{"formula": "TlAsTe₂", "sg": "R3m", "xc": "PET-OMAD-S (machine-learned potential)", "bulk modulus [GPa]": 37}
{"formula": "SnSi4C5", "sg": "I-4", "xc": "PBEsol", "bulk modulus [GPa]": 203}
{"formula": "titanium monosilicide", "sg": "Fm3̄m", "xc": "r²SCAN", "density of states within about 0.4 eV of the Fermi level [states/eV per atom]": 0.306, "highest zone-centre vibration of the computed cell [cm⁻¹]": 399.4}
{"formula": "LiMgPdSn-type MnCoNiAl", "xc": "MS-PBEl", "density of states within about 0.2 eV of the Fermi level [states/eV per atom]": 0.224, "mean Fermi velocity [10⁵ m/s]": 7.228, "spin polarisation near the Fermi level [%]": 98.85, "largest spin moment on one atom [μB]": 3.333}
{"formula": "silver bismuth tungstate", "sg": "P1̄", "xc": "r²SCAN", "electron effective mass [electron masses]": 1.05}
{"formula": "Cd2Hg2ZnS5", "sg": "R3m", "xc": "r²SCAN", "lowest optical phonon at the zone centre (negative if imaginary) [cm⁻¹]": 18.80}
{"formula": "Fe₇CoN₂", "sg": "I4/mmm", "xc": "r²SCAN", "spin polarisation near the Fermi level [%]": -73.62, "largest spin moment on one atom [μB]": 3.107}
{"formula": "TiMnRhGe", "sg": "F4̄3m", "case": "-1.6% biaxial strain in the (001) plane", "xc": "MACE-MPA-0 (machine-learned potential)", "remark": "without LO-TO splitting", "highest zone-center phonon [cm⁻¹]": 255}
{"formula": "HfRuFe₄", "sg": "F4̄3m", "xc": "PBEsol", "formation energy [eV per atom]": -0.15}
{"formula": "Al₃PAsSb", "sg": "Cm", "case": "+2.25% shear strain between [010] and [001]", "xc": "r²SCAN", "remark": "without LO-TO splitting", "highest zone-center phonon [cm⁻¹]": 420}
{"formula": "indium orthophosphate", "sg": "I4̄", "xc": "HSE06", "calculated smallest direct gap [eV]": 5.674}
{"formula": "ordered Mg₀.₂₅Zn₀.₇₅S", "sg": "P4̄m2", "xc": "N12-SX", "calculated band gap [eV]": 3.78, "experimental value": "Mg0.25Zn0.75S (alloy, P63mc): band gap 3.95 eV (film, 300 K, optical transmission)"}